Computed values

PET-OMAD-S (machine-learned potential) run on Ta4Au in I4/m, +1% biaxial strain in the (110) plane finished: energy difference ΔE with respect to the unstrained lattice = 2.418 meV per atom, average in-plane stress (tensile positive) = 2.189 GPa
MACE-MPA-0 (machine-learned potential) run on tetragonal LiBaSH in P4/nmm finished: frequency of the lowest Γ-point optical mode (negative values denote imaginary frequencies) = -189.3 cm-1
HSE06+D3(BJ) run on trigonal TiWS3Se in P3m1 finished: mean density of states in a window of roughly ±0.2 eV centred on E_F = 0.189 states/eV per atom, G_H = 41.40 GPa, VRH Young's modulus = 102.7 GPa, C11 = 215.9 GPa, C12 = 59.75 GPa, C13 = 12.75 GPa
r2SCAN run on Nb2SbAu9 in P-3m1 (remark: doubtful: a missing or small moment may come from starting with too little spin, or none) finished: E_f = 0.16 eV atom⁻¹
r2SCAN run on rhombohedral Fe3Mo3Pt2 in R32 (remark: doubtful: it relaxed to a cell whose proportions differ from the given one's by over 8%) finished: net magnetization = 0.88 μB per atom
mBJ run on In2Ga2AlN5 in R3m finished: electron effective mass m* = 0.19 m_0
MACE-MPA-0 (machine-learned potential) run on K2Li4BiSb in Pmm2, -0.75% uniaxial strain along [001] (remark: without LO-TO splitting) finished: maximum zone-center phonon frequency (no LO-TO splitting) = 375 cm-1
PET-OMat-S (machine-learned potential) run on tetragonal Sr3V2O6 in I4/mmm (remark: without LO-TO splitting) finished: maximum zone-center phonon frequency (no LO-TO splitting) = 597 cm-1
HSE06 run on Ga4Al3PAs6 in R3m, +1.5% uniaxial strain along [0001] (remark: without LO-TO splitting) finished: maximum zone-center phonon frequency (no LO-TO splitting) = 409 cm-1
PBEsol run on Rb2CdF2Cl2 in I4/mmm finished: bulk modulus = 27 GPa
r2SCAN run on tetragonal Zn2Be3Te5 in I-4m2 (remark: without LO-TO splitting) finished: maximum zone-center phonon frequency (no LO-TO splitting) = 497 cm-1
MS-B86bl run on MgCu2-type NdPt2 finished: net magnetization = 1.12 μB per atom; vs measured: saturation moment per atom 0.703 μB
PET-MAD-S 1.6+D3(BJ) (machine-learned potential) run on rhombohedral RbK4AuP2 in R-3m (remark: without LO-TO splitting) finished: maximum zone-center phonon frequency (no LO-TO splitting) = 310 cm-1
HSE06 run on L-SbOF in Pnma finished: theoretical direct band gap = 4.133 eV
HSE06 run on Rb2PtS2 in Immm, on the lattice of K2PtS2 finished: theoretical direct band gap = 3.105 eV
LDA run on beta-WB in Cmcm, -2.4% uniaxial strain along [010] finished: mean density of states in a window of roughly ±0.2 eV centred on E_F = 0.390 states/eV per atom, average v_F = 6.726 10⁵ m/s
r2SCAN run on tetragonal LaRh2P2 in I4/mmm finished: mean density of states in a window of roughly ±0.2 eV centred on E_F = 0.742 states/eV per atom, intraband plasma frequency ω_p (isotropic average) = 4.052 eV, unscreened plasma energy in the basal plane = 3.932 eV, unscreened plasma frequency along c = 4.280 eV, directionally averaged resistivity–mean free path product = 13.87 10⁻¹⁶ Ω m², product of resistivity and electron mean free path in the ab plane = 13.98 10⁻¹⁶ Ω m²
r2SCAN+rVV10 run on Sr2Sb2O2S3 in C2/m, +1.2% biaxial strain in the (001) plane finished: theoretical direct band gap = 1.354 eV; vs measured: unstrained Sr2Sb2O2S3 (P21/c): band gap 2.44 eV (powder, diffuse reflectance)
HSE06 run on tetragonal CuAgB2S4 in I-4, +2.4% biaxial strain in the (100) plane, other dimensions held finished: average nearest-neighbor distance ⟨d_NN⟩ = 2.089 Å, distance from sulfur to the closest atom in its first coordination shell = 1.961 Å, distance from S to its farthest first-shell neighbor = 1.987 Å
r2SCAN run on Na in Im-3m finished: volume = 37.7 Å³ per atom; vs measured: volume 39.49 Å³/atom (293 K, diffraction)
PBEsol run on rhombohedral Ca2Pt3Cu in R-3m finished: bulk modulus = 133 GPa
HSE06 run on tetragonal WCo2Ni in P4/mmm finished: volume = 11.2 Å³ per atom
r2SCAN+SOC run on trigonal Nb5WC3 in P3m1 (remark: doubtful) finished: mean density of states in a window of roughly ±0.2 eV centred on E_F = 0.363 states/eV per atom
HSE06 run on orthorhombic In2Al2N3As in Pmm2 finished: volume = 15.3 Å³ per atom
HSE12 run on MoSi2-type Au2Al in I4/mmm, +1% biaxial strain in the (001) plane, other dimensions held finished: mean density of states in a window of roughly ±0.2 eV centred on E_F = 0.204 states/eV per atom, average v_F = 13.50 10⁵ m/s, energy difference ΔE with respect to the unstrained lattice = 2.997 meV per atom, average in-plane stress (tensile positive) = 2.880 GPa
PET-OMat-S (machine-learned potential) run on tetragonal Au4SnSb in P4/mmm finished: bulk modulus = 92 GPa
PBEsol run on tetragonal LiIn2SbTe2 in I-4m2 finished: frequency of the lowest Γ-point optical mode (negative values denote imaginary frequencies) = 36.03 cm-1
r2SCAN run on K4ZnBiSb in R3m finished: electron effective mass m* = 0.23 m_0
PBEsol run on monoclinic Co3Ag2Cu in C2/m finished: isotropic aggregate V_P = 4.971 km s⁻¹, S-wave velocity of the polycrystalline material = 2.494 km s⁻¹, Debye characteristic temperature from elastic data = 355.8 K
r2SCAN run on hexagonal LaPt4Zn in P-6m2 finished: mean density of states in a window of roughly ±0.2 eV centred on E_F = 0.608 states/eV per atom, intraband plasma frequency ω_p (isotropic average) = 3.880 eV, unscreened plasma energy in the basal plane = 3.498 eV, unscreened plasma frequency along c = 4.550 eV, directionally averaged resistivity–mean free path product = 14.79 10⁻¹⁶ Ω m², product of resistivity and electron mean free path in the ab plane = 17.88 10⁻¹⁶ Ω m²
PBEsol run on rhombohedral ScY2AlN4 in R-3m finished: theoretical direct band gap = 1.192 eV
GFN1-xTB (tight binding) run on tetragonal CSi7 in P-4m2 finished: mean density of states in a window of roughly ±0.2 eV centred on E_F = 0.041 states/eV per atom